Simulation summary

When hexagonal yttrium(III) nitride (YN) [P63/mmc, No. 194] is calculated with evGW0@r2SCAN, the theoretical energy gap is 1.71 eV. Experimentally, YN (Fm-3m) has a band gap of 1.5 eV.

We ran DFT (LDA) on Cs4AuI2Cl [P2/m] and found that its theoretical energy gap is 3.25 eV.

We ran DFT-HSE06 on tetragonal Sr2PtAuN [P4/mmm, No. 123] and found that its theoretical energy gap is 0.00 eV.

We ran optB88-vdW on ScNi4Ga [Cmmm] and found that its theoretical energy gap is 0.00 eV.

When tetragonal ZrCoNiSi2 [I-4m2, No. 119] (uniaxial [001] strain of -2%) is calculated with HISS, the theoretical energy gap is 0.00 eV.

We ran GLLB-SC on wurtzite ZnS [P63mc] (+1.2% uniaxial strain along [11-20]) and found that its theoretical energy gap is 3.67 eV. In the lab, unstrained ZnS (2H, P63mc) shows a band gap of 3.91 eV (2 K, gap at Gamma).

We ran DFT-r2SCAN on tetragonal Zr5TaIr2 [P-4m2, No. 115] and found that its theoretical energy gap is 0.00 eV.

We ran BLYP on Ca3GeO5 [P-43m] (on the lattice of Sr3GeO5) and found that its theoretical energy gap is 2.15 eV.

When orthorhombic V6Pd2CuAu [Amm2, No. 38] (uniaxial [001] strain of -2%) is calculated with DFT-PBEsol, the theoretical energy gap is 0.00 eV.

When tetragonal tungsten digermanide (WGe2) [I4/mmm, No. 139] (uniaxial [110] strain of -0.5%) is calculated with optB88-vdW, the theoretical energy gap is 0.00 eV.

We ran DFT-PBEsol on rhombohedral gadolinium orthogallate (GdGaO3) [R-3c, No. 167] and found that its theoretical energy gap is 3.12 eV.

We ran GW (G0W0 from r2SCAN) on wurtzite beryllium telluride [P63mc, No. 186] and found that its theoretical energy gap is 3.26 eV. Measurements on BeTe (zincblende, F-43m) find a band gap of 2.7 eV.

We ran DFT (LDA) on YScIn2N4 [P4mm] (-2% uniaxial strain along [001]) and found that its theoretical energy gap is 0.41 eV.

We ran DFT-HSE06 on orthorhombic Zr2Al3 [Fdd2, No. 43] and found that its theoretical energy gap is 0.00 eV.

When ScAlGe [I4/mmm] is calculated with DFT-r2SCAN, the theoretical energy gap is 0.00 eV.

We ran SCAN on cubic Sr2TiRuO6 [Fm-3m, No. 225] and found that its theoretical energy gap is 0.00 eV.